DFT results

GeHfO4 [P-42_1m], (001) biaxial strain, ε = -1.2%; MACE-MPA-0 (machine-learned potential); volume 10.9 A^3/atom [measured: unstrained GeHfO4 (I41/a): volume 10.34 Å³/atom (diffraction)]
AsGaInSb [Pmm2], (100) biaxial strain, ε = +1.2%; PBE+D3; volume 29.5 A^3/atom